Simulation summary

When a neutral antimony antisite on the gallium site (Sb_Ga) (site 3 of 3) in AlGaSb2 (#156) (36 atoms/cell) is calculated with PBE (remark: doubtful), the total spin moment m_s of the cell is 0.006 Bohr magnetons.

When a (001)-oriented surface of P4Ta (#15) (film thickness 5.5 Å) is calculated with PBEsol, the D(E) averaged from about 0.2 eV below to about 0.2 eV above E_F is 0.339 states/eV per atom.

When Al4Ga2In2Se5Te3 (#6) is calculated with r2SCAN+D3(BJ), the average distance from Al to its 4 nearest neighbors is 2.528 Å.

When an atomically thin sheet of gallium telluride is calculated with PBE+D3, the valence band maximum below the vacuum level is 5.20 eV.

We ran PBEsol on a substitutional vanadium impurity at the titanium site (site 1 of 4) in CN5Ti6 (#10) (V doping level: 8.33%) and found that its D(E) averaged from about 0.4 eV below to about 0.4 eV above E_F is 0.399 states/eV per atom.

When Mg2H4MoWO10 (P1) is calculated with PBEsol, the excess enthalpy over a mechanical mixture of P-1 MgH2MoO5 and P-1 MgH2WO5 is 0.111 meV atom⁻¹.

When a substitutional arsenic impurity at the phosphorus site (As_P) in niobium phosphide (#109) (1-in-18 doping, with -2% equibiaxial strain parallel to (001)) is calculated with PBE, the cell length a is 3.276 Å, the unit cell dimension c is 11.73 Å, the avg. dopant–NN distance (6 neighbors) is 2.569 Å and the relative variation of the volume per atom is 0.376 %.

When zinc-blende GeSn is calculated with r2SCAN (remark: doubtful: it includes the strain energy of another functional's geometry), the formation enthalpy is 0.03 eV atom⁻¹.

When the (11-20) surface of MgCdS2 (P3m1) (8.2 Å film) is calculated with HSE06@PBE, the calculated E_gap is 3.45 eV.

When a substitutional iron impurity at the tantalum site (Fe_Ta) in a sheet of tantalum disulfide (1 out of 12) is calculated with PBEsol (remark: doubtful), the cell length a is 3.320 Å, the separation of the outermost nuclei along the surface normal is 3.291 Å, the avg. dopant–NN distance (6 neighbors) is 2.323 Å and the change in the in-plane area per atom is -0.684 %.

We ran LDA on a (110)-oriented surface of PtS4Sn (#74) (film thickness 10.2 Å) (remark: doubtful: it includes the strain energy of another functional's geometry) and found that its surface energy γ is 0.70 J/m².

When a (11-20)-oriented surface of InTi (#187) (film thickness 9.3 Å) is calculated with r2SCAN, the D(E) averaged from about 0.2 eV below to about 0.2 eV above E_F is 0.650 states/eV per atom, the spin polarization P close to the Fermi level is -9.45 % and the largest on-site spin moment is 1.158 Bohr magnetons.

We ran PBEsol on a substitutional zinc impurity at the gallium site (Zn_Ga) (site 2 of 2) in Al3Ga2InP6 (#6) (1 out of 4) and found that its cell length a is 5.524 Å, its b lattice parameter is 3.885 Å, its unit cell dimension c is 11.75 Å, its avg. dopant–NN distance (4 neighbors) is 2.363 Å and its relative variation of the volume per atom is -0.310 %.

We ran r2SCAN on a (001)-oriented surface of rock-salt hafnium carbide (film thickness 11.6 Å) (remark: doubtful: it includes the strain energy of another functional's geometry) and found that its surface energy γ is 1.90 J/m². In the lab, HfC (phase not stated) shows a mean surface energy of 1.825 J/m² (1773 K, multiphase equilibrium).

When Bi substituting for Ti in a sheet of Ti3SnS8 (1 in 9) is calculated with PBEsol, the E_vac − E_F is 6.32 eV.

When the neutral phosphorus vacancy (V_P) (site 3 of 4) in Al3AsB2P4 (#160) (pure-element reservoirs, 40-atom supercell) is calculated with LDA (remark: doubtful: it includes the strain energy of another functional's geometry), the defect formation enthalpy ΔH_f is 3.65 eV.

We ran PBE0@PBE on a neutral Te vacancy (next to 1 Cd and 3 Zn) in ZnCdTe2 (R3m) (28-atom cell) and found that its calculated widest DOS gap near the Fermi level E_F is 2.417 eV and its calculated energy gap between occupied and unoccupied states is 2.417 eV.

When Al2GeMn2Pb (#99) is calculated with MACE-MPA-0 (machine-learned potential), the formation enthalpy is 0.01 eV atom⁻¹.

We ran revPBE on the (111) surface of L12 AuCu3 (Pm-3m) (6.5 Å film) (remark: doubtful: the k-mesh, or the interpolation on it, may be too coarse) and found that its D(E) averaged from about 0.2 eV below to about 0.2 eV above E_F is 0.501 states/eV per atom.

When the (0001) surface of dhcp Co (P63/mmc) (13.9 Å film) is calculated with PBEsol, the E_vac − E_F is 5.10 eV. In the lab, Co (hcp, P63/mmc) shows a work function of 5.1 eV ((0001) face, 300 K, photoemission).

We ran LDA on a neutral bismuth antisite on the antimony site (Bi_Sb) in a sheet of BiSbTe3 (pure-element reservoirs, 20-atom supercell) (remark: doubtful: it includes the strain energy of another functional's geometry) and found that its defect formation enthalpy ΔH_f is -0.20 eV.

When CdSeSnTe (#160) is calculated with PBEsol, the D(E) averaged from about 0.2 eV below to about 0.2 eV above E_F is 0.208 states/eV per atom and the mean carrier speed at the Fermi energy is 5.034 10⁵ m/s.

We ran PBE on a (110)-oriented surface of 3C-silicon carbide (hydrogen-terminated film, 4.6 Å thick) and found that its electron affinity is 2.52 eV.

When MgS2 (R-3m) is calculated with PBEsol (remark: doubtful: it includes the strain energy of another functional's geometry), the formation enthalpy is -0.88 eV atom⁻¹.

When an atomically thin sheet of 2H-molybdenum ditelluride (3-layer stack) is calculated with PBEsol (remark: doubtful), the hole effective mass (harmonic mean over directions) is 1.891 m_e.

When Al4F3N3 (#5) is calculated with PBE+D3(BJ) (remark: doubtful: it includes the strain energy of another functional's geometry), the formation enthalpy is -1.98 eV atom⁻¹.

When a (010)-oriented film of AlIn3N6Sc2 (≈10-Å-thick layer with the outermost N substituted by P, indices in the ordered crystal's lattice basis) is calculated with PBEsol, the E_vac − E_F is 4.68 eV.

We ran PBEsol on a (11-20)-oriented film of C2TaV (~9 Å thick ({110} of the parent cubic lattice)) and found that its calculated E_gap is 0.00 eV.

We ran MACE-MPA-0 (machine-learned potential) on Cd2MgPr (#225) and found that its volume per atom is 25.0 Å3/atom.

We ran PBE+D3 on a (110)-oriented surface of sphalerite zinc selenide (film thickness 4.0 Å) and found that its valence band maximum below the vacuum level is 5.90 eV. When it is measured, the ionisation energy is 6.82 eV ((110) face, photothreshold).

When a substitutional ruthenium impurity at the cobalt site (Ru_Co) in Co2HfSi2 (#139) (1 out of 10) is calculated with LDA, the D(E) averaged from about 0.4 eV below to about 0.4 eV above E_F is 0.540 states/eV per atom.

We ran HSE06@PBE on the neutral sulfur vacancy (V_S) in a sheet of molybdenum disulfide (+1.5% in-plane biaxial strain, 36-atom supercell) and found that its valence band maximum below the vacuum level is 5.98 eV.